Simulation summary

crystal	symmetry	case	functional	result	experimental value
orthorhombic BaCeO3	Pnma	-	r2SCAN	density 6.30 g/cm³; energy above competing phases -39 meV/atom; cohesive energy 6.33 eV/atom	density 6.355 g/cm³ (perovskite type, X-ray cell volume)
Fe2Co2Al	I4/mmm	(105) surface	r2SCAN	work function 4.8 eV	-
K2NaGaAs2	Ibam	-	r2SCAN+rVV10	density 3.32 g/cm³; energy above competing phases -48 meV/atom; cohesive energy 2.67 eV/atom	density 3.25 g/cm³ (X-ray density)
Na2NiO2	Cmc21	-	r2SCAN+U	net magnetic moment 0.0 μB per atom	-
W5Si3	I4/mcm	-	r2SCAN	elongation of the equilibrium shape 1; flatness of the equilibrium shape 1.072; share of the equilibrium shape on its main form of face 33 %; mean surface energy of the equilibrium shape 2.40 J/m²; formation energy of a 5 nm particle 0.109 eV per atom; sphericity of the equilibrium shape 0.96	-
YFeGe2O7	C2/m	-	r2SCAN+U	volume 12 Å³ per atom	YFeGe2O7 (P21/m): volume 12.26 Å³/atom (diffraction)
rhombohedral Sb2Te3	R-3m	-	r2SCAN+rVV10	barrier to sliding 2.81 meV/Å²	-
BiCuS2	Pnma	-	HSE06	calculated band gap 1.3 eV	band gap 1.65 eV (approximate value)